Simulation summary

r2SCAN meta-GGA run on ordered In0.5Al0.5N (space group P3m1), external pressure of 7.5 GPa finished: lattice parameter along the a axis = 3.260 Å, c = 5.396 Å, ρ_calc = 5.679 g cm⁻³, average distance from each atom to its closest neighbor = 1.926 Å, d_min(Al–first shell) = 1.836 Å, first-shell Al bond distance (max.) = 1.957 Å
DFT-LDA run on ordered Ga0.5Al0.5Te (space group Pnma) (remark: doubtful: it includes the strain energy of another functional's geometry) finished: formation enthalpy = -0.24 eV/atom
PET-OMat-S (machine-learned potential) run on Ta2V (space group P4/nmm) (remark: without LO-TO splitting) finished: top zone-centre optical mode = 204 cm^-1
HSE06 hybrid DFT run on WCo2Ni (space group I4/mmm) finished: calculated energy gap = 0.00 eV
DFT (PBEsol) run on GaSbO4 (space group F-43m) finished: G_VRH = 19.34 GPa, Young's modulus (Voigt–Reuss–Hill average) = 54.08 GPa, C11 = 101.2 GPa, C12 = 82.48 GPa, C44 = 31.26 GPa
HSE06 hybrid DFT run on KRhF6 (space group R-3), external pressure of 5 GPa finished: frequency of the lowest Γ-point optical mode (negative values denote imaginary frequencies) = -442.6 cm^-1
HISS run on Ni2B (space group I4/mcm), +2.4% uniaxial strain along [001] finished: calculated energy gap = 0.00 eV [measured: unstrained Ni2B (I4/mcm): band gap = 0 eV (metallic, no gap)]
HSE06 hybrid DFT run on FeB (iron monoboride) (space group P-6m2), under biaxial strain of +2.25% in the (11-20) plane finished: calculated energy gap = 0.00 eV [measured: unstrained FeB (Pnma): band gap = 0 eV (a metal, no gap)]
PET-OMat-S (machine-learned potential) run on La2Mn3CoGe4 (space group C222) finished: G_VRH = 46.38 GPa, Young's modulus (Voigt–Reuss–Hill average) = 117.7 GPa, highest Γ-point phonon frequency of the simulation cell = 266.7 cm^-1, mixing energy relative to LaMn2Ge2 and LaCo2Ge2 in the I4/mmm structure = 13.23 meV/atom, Hill-averaged Poisson ratio = 0.269, aggregate compressional wave velocity V_P = 4.502 km/s
DFT (PBEsol) run on InGa2Sb3 (space group I-4m2), external pressure of 3 GPa finished: volume per atom = 28.9 Å³/atom
r2SCAN+rVV10 run on Hf2Nb4CN5 (space group P3m1) finished: calculated energy gap = 0.00 eV
DFT-LDA run on YZnAsO (space group P4/nmm), lattice fixed to that of LaZnAsO finished: calculated E_g (direct) = 0.919 eV [measured: unstrained YZnAsO (P4/nmm): band gap = 1.9 eV (optical)]
r2SCAN meta-GGA run on Ti2WSi2 (space group P4/mbm) finished: phonon-limited in-plane resistivity ρ_ab at 300 K = 30.42 μΩ-cm, 300 K lattice-scattering resistivity along c = 34.16 μΩ-cm, λ_ep = 0.247, electron mean free path at 300 K = 8.430 nm
AM05 run on Sc3S2 (space group R-3m) (remark: doubtful: it includes the strain energy of another functional's geometry) finished: formation enthalpy = -1.50 eV/atom
MACE-MPA-0+D3(BJ) (machine-learned potential) run on BeZn3O4 (space group P-4m2) finished: formation enthalpy = -1.82 eV/atom
HSE06 hybrid DFT run on Mg2ZnO3 (space group Cc), under biaxial strain of +2.4% in the (001) plane finished: calculated energy gap = 3.90 eV
r2SCAN+D3(BJ) run on ordered WS0.75Se1.25 (space group P3m1), under biaxial strain of -1.2% in the (0001) plane (remark: without LO-TO splitting) finished: top zone-centre optical mode = 427 cm^-1
optB88-vdW run on PbSe (lead monoselenide) (space group I4/mmm), external pressure of 2 GPa finished: frequency of the lowest Γ-point optical mode (negative values denote imaginary frequencies) = 32.71 cm^-1
PET-OMat-S (machine-learned potential) run on BaAgGa (space group P4/nmm) finished: bulk modulus B = 23 GPa
DFT-LDA run on ScAlN2 (space group Cmmm) finished: formation enthalpy = -1.81 eV/atom
SevenNet-l3i5+D3(BJ) (machine-learned potential) run on CdMg3S3Se (space group Pmm2) finished: bulk modulus B = 56 GPa
HSE06 hybrid DFT run on Rb2LiYI6 (space group Fm-3m) finished: calculated energy gap = 4.03 eV
HSE06 hybrid DFT run on CaLaNi (space group I4mm) finished: density of states within about 0.2 eV of the Fermi energy = 0.819 states/eV per atom
DFT (PBEsol) run on ScTi2InC (space group P4/mmm) finished: volume per atom = 15.8 Å³/atom
MACE-MPA-0 (machine-learned potential) run on CaLaRu2Sn2 (space group P4mm), +4.5% biaxial strain in the (001) plane, other dimensions held (remark: without LO-TO splitting) finished: top zone-centre optical mode = 156 cm^-1
r2SCAN meta-GGA run on BaCaMgTe3 (space group Cmcm), biaxially strained by +3% in the (100) plane, cell otherwise fixed finished: frequency of the lowest Γ-point optical mode (negative values denote imaginary frequencies) = 26.96 cm^-1, average high-frequency dielectric constant = 5.464, directionally averaged long-wavelength refractive index = 2.338
DFT (PBEsol) run on YAu2Si2 (space group I4/mmm) (remark: without LO-TO splitting) finished: top zone-centre optical mode = 490 cm^-1
rev-vdW-DF2 run on ZrAgGa2 (space group P4/mmm), at 6 GPa finished: calculated energy gap = 0.00 eV
HSE06 hybrid DFT run on CsAu3S2 (space group P-3m1) finished: formation enthalpy = -0.57 eV/atom
PET-MAD-S 1.6 (machine-learned potential) run on AlSb (space group F-43m), +2% uniaxial strain along [110] finished: strain energy E_s = 2.441 meV/atom, stress along the uniaxial loading direction (positive for tension) = 1.390 GPa
PET-OMAD-S (machine-learned potential) run on MgBe3S2Te2 (space group R3m) (remark: without LO-TO splitting) finished: top zone-centre optical mode = 608 cm^-1
SevenNet-0+D3(BJ) (machine-learned potential) run on SrMgSb (space group I4/mmm), external pressure of 2 GPa finished: volume per atom = 27.7 Å³/atom